Computed values

[PET-MAD-S 1.6 (machine-learned potential)] InGa3Al2N6 (P3m1), +1% biaxial strain in the (11-20) plane: strain energy = 2.696 meV per atom, direction-averaged in-plane stress σip (positive for tension) = 3.667 GPa
[HSE03] corundum-type indium oxide (R-3c): theoretical VBM–CBM gap = 2.20 eV; vs experiment: optical gap = 3.7 eV (corundum (α))
[PBE+rVV10L] hexagonal tungsten carbide (P-6m2): density of states N(E) averaged over approximately EF ± 0.2 eV = 0.146 states/eV per atom
[PET-MAD-S 1.6 (machine-learned potential)] Cu3Bi (Fm-3m): volume per atom = 15.9 Å³ per atom
[DFT (PBEsol)] PbS (P63/mmc): volume per atom = 26.1 Å³ per atom; vs experiment: PbS (Fm-3m): volume = 25.86 Å³/atom (120 K, diffraction)
[PBE+U] chromium thiophosphate, isolated sheet: conduction band minimum below the vacuum level = 4.55 eV
[DFT (PBE)] KBa4Sb3O (I4/mcm), biaxial ε∥ = -0.75%, (010) plane: volume per atom = 36.7 Å³ per atom
[DFT (PBE)] Ba3Ca3GaBiO2 (P-4m2) (remark: doubtful): density of states N(E) averaged over approximately EF ± 0.2 eV = 0.224 states/eV per atom